Computed values

ordered Mg0.6Hg0.2Zn0.2Se [R3m, No. 160]
functional: DFT (r2SCAN)
formation energy per atom: -1.08 eV atom⁻¹

Al2B2P3As [P3m1, No. 156]
functional: OFR2
formation energy per atom: -0.21 eV atom⁻¹

TiS2 [C2/m, No. 12]
functional: rev-vdW-DF2
formation energy per atom: -1.28 eV atom⁻¹
experimental value: TiS2 (P-3m1): formation enthalpy = -407 kJ/mol (powder, thermochemical tables of Kubaschewski et al.)

C5H2BrI2N [P2_1/c, No. 14]
functional: r2SCAN+D3(BJ)
formation energy per atom: 0.06 eV atom⁻¹

TaFePb2O6 [P4/mmm, No. 123]
functional: DFT (r2SCAN)
remark: not the ground state
formation energy per atom: -2.04 eV atom⁻¹

In4Al3P2As5 [R3m]
functional: DFT (PBEsol)
formation energy per atom: -0.29 eV atom⁻¹

ZnCu3Te4 [P-43m, No. 215]
functional: hybrid DFT (HSE06)
formation energy per atom: -0.14 eV atom⁻¹

BaRb2SiSe4 [I-42m, No. 121]
functional: DFT (LDA)
remark: doubtful: it includes the strain energy of another functional's geometry
formation energy per atom: -1.10 eV atom⁻¹

proustite Ag3AsS3
functional: rSCAN
remark: doubtful: it includes the strain energy of another functional's geometry
formation energy per atom: -0.17 eV atom⁻¹
experimental value: formation enthalpy = -111.3 kJ/mol (powder, 298 K, high-temperature reaction calorimetry)

Ni4PtCo2Mn [P4/mmm, No. 123]
functional: hybrid DFT (HSE06)
remark: doubtful: it includes the strain energy of another functional's geometry
formation energy per atom: -0.17 eV atom⁻¹

SnIn2 [Fm-3m, No. 225]
functional: DFT (PBEsol)
formation energy per atom: 0.06 eV atom⁻¹

Pb2Ga4Ba3 [C2/m, No. 12]
functional: SevenNet-l3i5 (machine-learned potential)
formation energy per atom: -0.48 eV atom⁻¹

SnCd4STe4 [R-3m, No. 166]
functional: PET-OMAD-S (machine-learned potential)
formation energy per atom: -0.30 eV atom⁻¹

ZrAlMoN3 [I4mm]
functional: DFT (PBEsol)
formation energy per atom: -1.15 eV atom⁻¹

Ni3Ga [I4/mmm]
functional: DFT (PBEsol)
formation energy per atom: -0.31 eV atom⁻¹

KCdCO3H [P-6m2, No. 187]
functional: DFT (LDA)
formation energy per atom: -1.38 eV atom⁻¹